Computed values

Q: What does HSE give for HfLuO3F (P2_1, monoclinic)?
A: The calculated bandgap energy is 5.82 eV.

Q: What does GGA-PBE give for Y3Si2C2 (Imma, orthorhombic) (NSP calculation)?
A: The atomic volume is 18.4 A^3/atom.

Task: estimate the r²SCAN result for half-Heusler SnPtTi.
Answer: density 10.14 g/cm3, signed distance to the hull of all other phases (positive above) -263 meV per atom and cohesive energy (E_coh) 5.48 eV per atom

Q: What does r²SCAN give for TlMoO4 (P-3m1) (no spin)?
A: The density is 5.28 g/cm3 and the cohesive energy (E_coh) is 4.87 eV per atom.

Q: What does HSE give for HgTl2Sb2Te5 (R3m, rhombohedral)?
A: The calculated E_g (direct) is 0.82 eV.

Q: What does r2SCAN+U give for iron(II) titanate (FeTiO3) (Cc, monoclinic)?
A: The density is 4.78 g/cm3.
In the lab, FeTiO3 (ilmenite, R-3) shows a density of 4.7 g/cm³ (from specific gravity).

Q: What does r²SCAN give for HgTl2Se4 (Cmc2_1, orthorhombic)?
A: The atomic volume is 30.5 A^3/atom.

Task: estimate the GGA-PBE result for SmRh5 (P6/mmm).
Answer: bulk modulus B 178 GPa

Q: What does r2SCAN+rVV10 give for EuCuAs (P63/mmc)?
A: The site magnetic moment (max.) is 6.81 Bohr magnetons, the magnetic polarization J is 1.32 T, the absolute spin polarisation at the Fermi level is 98 % and the magnetic energy difference ΔE = E_other − E_FM (lowest-energy other order) is 16 meV per magnetic atom.
In experiments on it, the ordered moment is 6.95 μB (hexagonal BeZrSi-type, for Eu, 1.5 K, powder neutron diffraction) and the saturation moment per atom is 2.347 μB (hexagonal BeZrSi-type, single crystal, in a saturating field, 2 K, magnetometry).

Q: What does HSE give for AlBe4Co (F-43m, cubic)?
A: The calculated E_g (direct) is 0.97 eV.

Q: What does r²SCAN give for ordered W0.5Mo0.5Pt (Pmm2, orthorhombic)?
A: The formation energy per atom is -0.30 eV per atom.

Task: estimate the r²SCAN result for perovskite VEuO3.
Answer: site magnetic moment (max.) 6.43 Bohr magnetons, magnetic polarization J 0.00 T, absolute spin polarisation at the Fermi level 0.0 % and magnetic energy difference ΔE = E_other − E_FM (lowest-energy other order) -6 meV per magnetic atom

Task: estimate the r2SCAN+rVV10 result for beryllium hydroxide (Be(OH)2) (C2, monoclinic).
Answer: net magnetization 0.00 μ_B/atom

Task: estimate the r²SCAN result for LiSbF6 (R-3).
Answer: rigidity modulus 20.2 GPa and elastic modulus (E) 44 GPa

Q: What does r²SCAN give for Co2KAs2 (I4/mmm, tetragonal)?
A: The bulk modulus B is 54 GPa.

Task: estimate the r²SCAN result for MnNi5CuAl (Immm).
Answer: site magnetic moment (max.) 3.55 Bohr magnetons, magnetic polarization J 0.69 T, absolute spin polarisation at the Fermi level 27 % and magnetic energy difference ΔE = E_other − E_FM (lowest-energy other order) 138 meV per magnetic atom